Calculated properties

cubic terbium mononitride [Fm-3m] / revPBE+D3 / energy of formation -1.8 eV/atom; vs experimental value: formation enthalpy -332 kJ/mol, or -1.72 eV/atom (rock salt)
monoclinic potassium lead chloride [P2_1/c] / HSEsol (remark: it relaxed far from the starting structure) / energy of formation -1.5 eV/atom
monoclinic Sr2InNbO6 [P2_1/c] / revPBE / volume 14 Å³/atom; vs experimental value: volume 13.35 Å³/atom (diffraction)
orthorhombic caesium metavanadate [Pbcm] / HSE06+D3 / energy of formation -2.4 eV/atom
indium(III) antimonide / PBEsol / volume 35 Å³/atom; vs experimental value: volume 34.12 Å³/atom (diffraction)
AlB2-type yttrium diboride [P6/mmm] / HSE06 / energy of formation -0.6 eV/atom
filled skutterudite CeFe4P12 / r²SCAN+D3 / volume 14 Å³/atom
triclinic copper(II) tungstate [P-1] / optB86b-vdW / energy of formation -1.7 eV/atom; vs experimental value: formation enthalpy -1105 kJ/mol (298 K)
siderite (ferrous carbonate) [R-3c] / r²SCAN, under hydrostatic pressure / bulk modulus 120 GPa; vs experimental value: bulk modulus 117 GPa (calcite structure, powder, 300 K, high-pressure XRD)
CuCrO2 [R-3m] / r²SCAN+D3 / volume 11 Å³/atom; vs experimental value: volume 10.91 Å³/atom (diffraction)
α-Al2O3 [R-3c] / revPBE / energy of formation -2.8 eV/atom; vs experimental value: formation enthalpy -399 kcal/mol, or -3.46 eV/atom (α, 298 K)
ilmenite ferrous titanate / rev-vdW-DF2, under hydrostatic pressure / bulk modulus 191 GPa; vs experimental value: bulk modulus 170 GPa (ilmenite, refined with K' = 8)